{"formula": "distrontium germanide", "sg": "Fm-3m", "case": "temperature: 600", "xc": "r2SCAN", "lattice thermal conductivity in its best direction at 600 K by the Boltzmann equation in r2SCAN [W/(m K)]": 1.77, "mean lattice thermal conductivity with one isotope of each element at 600 K by the Boltzmann equation in r2SCAN [W/(m K)]": 1.78, "share of the heat-carrying phonons' scattering that is by four-phonon collisions at 600 K by the Boltzmann equation in r2SCAN [%]": 13.0, "free path beyond which half of the heat is carried at 600 K by the Boltzmann equation in r2SCAN [nm]": 11.2, "lattice thermal conductivity along a at 600 K by the Boltzmann equation in r2SCAN [W/(m K)]": 1.77, "lattice thermal conductivity along b at 600 K by the Boltzmann equation in r2SCAN [W/(m K)]": 1.77}
{"formula": "MgAg2Te2", "sg": "P-3m1", "xc": "r2SCAN+rVV10", "computed band gap [eV]": 1.0}
{"formula": "RhNiYLu", "sg": "F-43m", "xc": "r2SCAN", "volume [Å³/atom]": 19}
{"formula": "TaHfMgN3 (20-21)", "sg": "P63mc", "xc": "r2SCAN", "surface energy [J/m2]": 2.3}
{"formula": "Bi2BaLi2Na2", "sg": "R-3m", "xc": "HSE06+D3", "computed band gap [eV]": 1.0}
{"formula": "Fe2Se3S", "sg": "P21", "xc": "r2SCAN+rVV10", "shear modulus [GPa]": 118, "Young's modulus [GPa]": 274}
{"formula": "IrPTe", "sg": "Pca21", "xc": "HSE06", "net moment [μB/atom]": 0.0}
{"formula": "MgZn2O3", "sg": "Immm", "xc": "DD-r2SCANH with spin-orbit coupling", "computed band gap [eV]": 4.7, "observed": "MgZn2O3 (alloy, P63mc): band gap 3.99 eV (film, optical transmission)"}
{"formula": "Cu2YO4", "sg": "C2/c", "xc": "an independent-particle absorption spectrum (r2SCAN+U)", "limiting solar efficiency of a film 100 nm thick [%]": 16.2}
{"formula": "aluminum orthoborate", "sg": "Cmcm", "xc": "r2SCAN", "volume [Å³/atom]": 8, "observed": "AlBO3 (R-3c): volume 7.91 Å³/atom (diffraction)"}
{"formula": "ZnHg2", "sg": "I4/mmm", "xc": "r2SCAN", "density [g/cm³]": 11.99, "cohesive energy [eV/atom]": 0.69, "states at Fermi level [per eV per atom]": 0.276}
{"formula": "cubic BaSnO3", "sg": "Pm-3m", "xc": "DD-r2SCANH with spin-orbit coupling", "computed band gap [eV]": 3.6, "observed": "band gap 3.1 eV (perovskite)"}
{"formula": "ZrTiO4", "sg": "I41/a", "xc": "r2SCAN", "net moment [μB/atom]": 0.0}
{"formula": "Cu2BaO2", "sg": "I41/amd", "case": "temperature: 900, bands: hse06, carriers: electrons, doping: 19", "xc": "perturbation theory (r2SCAN+U)", "electronic permittivity, as AMSET was given it": 5.0}
{"formula": "Hg2Mg4Si", "sg": "P4/mmm", "xc": "r2SCAN", "energy of formation [eV/atom]": -0.2}
{"formula": "Nb4Li2O11", "sg": "R3c", "xc": "an optimally tuned hybrid (PBE-based)", "tuned share of exact exchange at short range [%]": 23.0, "spread of the Wannier function that it's tuned on [Å²]": 1.14}
{"formula": "rocksalt indium(III) phosphide", "case": "spin-orbit: if heavy", "xc": "r2SCAN", "logarithmic mean energy of the phonons that couple in r2SCAN, with any correction for spin-orbit coupling [meV]": 14.0, "London penetration depth without defects in r2SCAN, with any correction for spin-orbit coupling [nm]": 46, "coherence length without defects in r2SCAN, with any correction for spin-orbit coupling [nm]": 37, "spread of the superconducting gap over the Fermi surface in r2SCAN, with any correction for spin-orbit coupling [%]": 65, "product of λ and the phonons' mean square energy in r2SCAN, with any correction for spin-orbit coupling [meV²]": 314, "depairing current density without defects [MA/cm²]": 128}
{"formula": "FePtO2", "sg": "R-3m", "xc": "r2SCANh", "density [g/cm³]": 10.26, "energy above competing phases [meV/atom]": 64}
{"formula": "Mg3VS4", "sg": "Pm-3m", "xc": "HSE06", "computed least direct gap [eV]": 3.45}
{"formula": "LiZnGeTaN4", "sg": "I-4", "case": "gap: HSE06, wavelength: 589, thickness: 500", "xc": "r2SCAN with independent particles and HSE06's gap", "spread of the onset of absorption between polarisations [eV]": 0.26, "absorption coefficient at 589 nm [per μm]": 0.00, "limiting solar efficiency of a film 500 nm thick [%]": 0.1, "electronic permittivity by independent particles": 5.45, "Abbe number": 23.4}
{"formula": "ScYK2O4", "sg": "R-3m", "case": "temperature: 300", "xc": "Boltzmann equation in r2SCAN", "mean lattice thermal conductivity in r2SCAN at 300 K [W/(m K)]": 5.9, "lattice thermal conductivity in its worst direction at 300 K by the Boltzmann equation in r2SCAN [W/(m K)]": 3.19, "ratio of the best direction's lattice thermal conductivity to the worst's at 300 K by the Boltzmann equation in r2SCAN": 2.29, "mean width of the phonons, as a share of their frequency, at 300 K by the Boltzmann equation in r2SCAN [%]": 3.36, "share of the lattice thermal conductivity that is tunnelling between modes at 300 K by the Boltzmann equation in r2SCAN [%]": 5.66}
{"formula": "HgPt4CsAs", "sg": "Cmmm", "xc": "r2SCAN", "remark": "the magnetic order is undecided", "net moment [μB/atom]": 0.0}
{"formula": "CrYB4 (010)", "sg": "Pbam", "xc": "r2SCAN+rVV10", "surface energy [J/m2]": 3.3}
{"formula": "AlInZnO4 (001)", "sg": "P2/m", "xc": "r2SCAN", "ionization energy [eV]": 6.8}